Calculated properties

AgGaSe2 in R-3m by HSE03 => theoretical smallest direct gap 0.996 eV; vs experiment: AgGaSe2 (I-42d): band gap 1.83 eV (direct)
Ir3 Mg1 Ti2 in P4/mmm by SevenNet-l3i5 (machine-learned potential) => lowest optical phonon at the zone centre (negative if imaginary) 65.28 cm⁻¹
K2PtS2 in Cmc21, at 1 GPa by WC => theoretical band gap 1.22 eV
F4 O2 Os1 Rb2 in C2/m by r2SCAN-L => formation energy -2.15 eV/atom
Br7 Ca2 Cl1 in P1 by r²SCAN => formation energy -1.50 eV/atom
Al2 Lu3 O2 Y3 in Fmmm by r²SCAN => density 7.230 g/cm³, mean distance to the nearest neighbour 2.502 Å, lattice constant a 9.107 Å, lattice constant b 9.334 Å, lattice constant c 9.484 Å, mean distance from Y to its 2 nearest neighbours 2.382 Å
LiAgSe in F-43m by r²SCAN (remark: without LO-TO splitting) => highest zone-center phonon frequency 216 cm-1
Au2 Mg1 Sc1 Si2 in P-6m2 by r2SCAN-L (remark: doubtful: it includes the strain energy of another functional's geometry) => formation energy -0.50 eV/atom
double antiperovskite Li6OSI2 by HSE06 => formation energy -1.51 eV/atom
Pt5AlGa in P4/mmm by r2SCAN+SOC => density of states within about 0.2 eV of the Fermi level 0.647 states/eV per atom
RbCd4P2As in P4/mmm by HSE06 => theoretical smallest direct gap 0.903 eV
Cs1 Fr2 H4 Pt2 Rb1 in Amm2 by HSE06 => theoretical band gap 1.97 eV
B1 C4 Cu1 N4 in P-43m by EV93 => mean electronic relative permittivity 3.174, long-wavelength refractive index (mean over directions) 1.782, birefringence (extraordinary less ordinary index) 0.000
Fe1 Hf2 Mn3 in R-3m, +2% axial strain in the [0001] direction by PBEsol => density of states within about 0.2 eV of the Fermi level 0.954 states/eV per atom, spin polarisation near the Fermi level 0.09 %, largest spin moment on one atom 1.511 μB, energy relative to the unstrained cell 3.975 meV/atom, uniaxial stress, positive in tension 4.613 GPa
Al2 Au2 Sr1 Zn1 in C2/m by PET-OMat-S (machine-learned potential) => volume 21.2 Å³/atom
In2 P1 Sb1 in P3m1 by MACE-MPA-0 (machine-learned potential) => bulk modulus 49 GPa
Ag1 Au1 Ge1 Mg1 S4 in I-4 by PBEsol => formation energy -0.48 eV/atom
I6 In2 K1 La1 in R3 by GW (G0W0 from r2SCAN) => theoretical band gap 4.23 eV
Ag1 Al1 Sr2 in Amm2 by r2SCAN+D3(BJ) => formation energy -0.19 eV/atom
Zn2GaAl in C2/m, at 4 GPa by PBEsol (remark: without LO-TO splitting) => highest zone-center phonon frequency 284 cm-1
Ag1 Au1 Cs2 K2 Sb2 in P-1 by rev-vdW-DF2 => formation energy -0.46 eV/atom
La2S2Te in Immm by r²SCAN (remark: doubtful) => mean lattice thermal conductivity at 300 K 3.860 W/(m K), mean lattice thermal conductivity at 300 K with a single isotope of each element 3.888 W/(m K)
SrHfNiAs2 in I-4m2 by HSE06 (remark: without LO-TO splitting) => highest zone-center phonon frequency 244 cm-1
2H-WS2, +3% axial strain in the [11-20] direction by rev-vdW-DF2 => theoretical band gap 0.93 eV; vs experiment: unstrained WS2 (P63/mmc): band gap 1.49 eV (scanning tunnelling spectroscopy)
Fe1 Hf1 Ru1 Si1 in Imm2 by MACE-MPA-0 (machine-learned potential) => volume 13.8 Å³/atom
In2 Li1 Na1 Se4 in I-4 by HSE06 => theoretical smallest direct gap 2.493 eV
LaRhAl4Si2 in P4/mmm by PBEsol => formation energy -0.66 eV/atom
antifluorite K2S, +1% axial strain in the [111] direction by WC => energy relative to the unstrained cell 0.090 meV/atom, uniaxial stress, positive in tension 0.230 GPa
Cu2 Fe1 Pd1 in P4mm by PBEsol => volume 12.3 Å³/atom
Nb1 O6 Sc1 Sr2 in Fm-3m by HSE06 => volume 13.2 Å³/atom
Ti2SiMoC4 in P3m1 by r²SCAN => lattice constant a 3.233 Å, lattice constant c 10.88 Å, density 4.518 g/cm³, mean distance to the nearest neighbour 1.972 Å
Ca2 O6 Sc1 Ta1 in Fm-3m by PBEsol => volume 12.7 Å³/atom